DFT results

CrScN2 in R-3m, No. 166 by r²SCAN → largest atomic moment 2.31 μB, magnetisation 0.00 T, lead of parallel spins over the best other order -138 meV per magnetic atom
KMgAlH6 in I4/mmm, species: H2, start: crystal by r²SCAN → mass that it can give off as H2 6.27 %
W2Cs3I9 in R3m, No. 160 by r2SCAN+rVV10 → net magnetic moment 0.29 μB per atom
TlBiF4 in R-3m by G₀W₀@r2SCAN (with r2SCAN's spin-orbit coupling added) → theoretical least direct gap by G0W0 with spin-orbit coupling 5.94 eV, theoretical excess of the least direct gap over the band gap by G0W0 with spin-orbit coupling 0.02 eV
BaCsCl3 in Pnma, No. 62 by r2SCAN+rVV10 → volume 35.2 Å³ per atom
CuK2IO6 in R3, No. 146 by r²SCAN → gain of a non-collinear order over the lowest collinear one 0.6 meV per magnetic atom, gain of a non-collinear order with the crystal held 0.5 meV per magnetic atom, gain of a non-coplanar order over the lowest flat or collinear one 0.0 meV per magnetic atom, gain of the lowest order found, collinear or not, over the try's own 1.0 meV per magnetic atom, angle between the nearest spins that lie on no one line 120 °, net moment per magnetic atom with spins free to turn 0.00 μB
Pb3WO6 in P1 by r²SCAN → theoretical least direct gap 2.64 eV
ZnMg2P2 in P3m1, No. 156 by r²SCAN → strength of the strongest infrared line 752 km/mol per formula unit, strength per volume of all the infrared lines 36.21 km/mol per Å³, share of the strongest infrared line in the strength of all 23 %, highest vibration at Γ, without the longitudinal shift 363 cm⁻¹
PdBaC2 in P4/nmm, No. 129 by r²SCAN → bulk modulus 59 GPa
Hg2MnBa6Ge in P4/nmm, No. 129 by r²SCAN → largest atomic moment 3.90 μB, magnetisation 0.01 T, lead of parallel spins over the best other order -159 meV per magnetic atom
VO in Pmmn, No. 59 by GGA-PBE → largest atomic moment 1.72 μB, magnetisation 0.00 T, lead of parallel spins over the best other order -480 meV per magnetic atom
Li7ONS in I4mm by r2SCAN+rVV10 → formation energy -1.17 eV per atom
Bi4Pd3Ce3 in I-43d, No. 220 by GGA-PBE → density 10.26 g/cm³, energy above competing phases -23 meV/atom, cohesive energy 4.23 eV/atom
Sc5Mn3Li6S14 in P3m1, No. 156 by a learned potential, which relaxed it where DFT didn't → volume, as a learned potential alone relaxes it 18.57 Å³ per atom, formation energy, as a learned potential alone relaxes it -1.721 eV per atom, energy above rivals, as a learned potential alone relaxes it 66 meV per atom
GeSbO3Br in R3m, No. 160 by r2SCAN+rVV10 → net magnetic moment 0.00 μB per atom
FeMgNa2O4 in P2/c, No. 13 by r2SCAN+U → density 3.79 g/cm³, energy above competing phases -2 meV/atom
NbVN2 in P-6m2 by r²SCAN → volume 9.7 Å³ per atom
AlAg2BS4 in P2221, No. 17 by an optimally tuned hybrid (PBE-based, with a spin-orbit correction) → theoretical excess of the least direct gap over the band gap, by the optimally tuned hybrid 0.22 eV
Mg2Li2NaH7 in I4/mmm, No. 139 by r²SCAN → theoretical least direct gap 4.67 eV
ThMn2BiN in Cmcm by r2SCAN+rVV10 → volume 20.4 Å³ per atom
K3Ac2Ta3O12 in R-3 by HSE → theoretical least direct gap 4.65 eV, density 7.61 g/cm³, energy above competing phases 86 meV/atom
RhCs2N2 in P-3m1, No. 164 by r²SCAN → net magnetic moment 0.00 μB per atom
CoBaO3 in P63/mmc, No. 194 by r²SCAN → largest atomic moment 0.66 μB, magnetisation 0.19 T, size of the spin polarisation at Fermi level 100 %, lead of parallel spins over the best other order 18 meV per magnetic atom [measured: CoBaO3 (hexagonal, chains of face-sharing CoO6 octahedra, P63/mmc): ordered moment = 0.53 μB (for Co, neutron powder diffraction)]
TiScSe2 in P-3m1, No. 164 by r²SCAN → bulk modulus 82 GPa
TaAgI6 in C2/c, No. 15 by r2SCAN+rVV10 → density 5.76 g/cm³, cohesive energy 2.94 eV/atom
Ti2CaSe4 in C2/m, No. 12 by r²SCAN → net magnetic moment 0.29 μB per atom
marcasite-type NaO2 by GGA-PBE → largest atomic moment 0.32 μB, magnetisation 0.28 T, size of the spin polarisation at Fermi level 100 %, lead of parallel spins over the best other order 12 meV per magnetic atom
Fe2O3 in Cm by r2SCAN+U → density 4.79 g/cm³, energy above competing phases 69 meV/atom [measured: Fe2O3 (hematite, R-3c): density = 5.26 g/cm³ (specific gravity)]
AlBe2LiO4 in I-4, No. 82 by r²SCAN → net magnetic moment 0.00 μB per atom
ilmenite NaBiO3 in R-3 by r²SCAN → volume 14.3 Å³ per atom [measured: volume = 14.30 Å³/atom (diffraction)]
perovskite MgNaH3 by GGA-PBE → theoretical band gap 3.33 eV
ScNa4O2F3 in R-3m, No. 166 by HSE → theoretical least direct gap 6.18 eV